Calculated properties

MACE-MPA-0 (machine-learned potential) run on Mg2PdAg (P4/mmm), Li-for-Ag substitution, 1 of 8 replaced finished: ΔE_sub = 0.18 eV
DFT-LDA run on GaAlN2 (P3m1), C-for-N substitution (site 6 of 6), 1 of 24 replaced (remark: doubtful: it includes the strain energy of another functional's geometry) finished: ΔE_sub = 4.49 eV
DFT (PBE) run on Li4BaP2 (I41/amd), neutral Li-on-P antisite, 28-atom cell, from the pure elements (remark: doubtful: it includes the strain energy of another functional's geometry) finished: E_form = 4.13 eV
LDA (VWN) run on CdCl2 (R-3m), 2D slab, 4-layer finished: calculated energy band gap = 3.30 eV; vs expt.: bulk CdCl2 (R-3m): band gap = 6.4 eV (single crystal, near-normal-incidence reflectance)
DFT (PBE) run on Cu2ZnSnSSe3 (Cm), Br substituting for Se (site 1 of 2), 1 in 12 finished: calculated electronic gap between occupied and empty levels = 0.000 eV
rSCAN run on TaWCN (Pmm2), neutral missing W atom, cell size N_atoms = 32 finished: density of states within about 0.4 eV of the Fermi energy = 0.244 states/eV per atom
PBE+D3(BJ) run on In2Ga2SSe3 (Cm) finished: volume per atom = 26.0 Å³/atom
DFT-LDA run on orthorhombic CrB, (001) surface plane, t_film = 4.3 Å finished: work function = 4.76 eV; vs expt.: CrB (Cmcm): work function = 3.02 eV (extrapolated to 0 K from linear high-temperature dependence)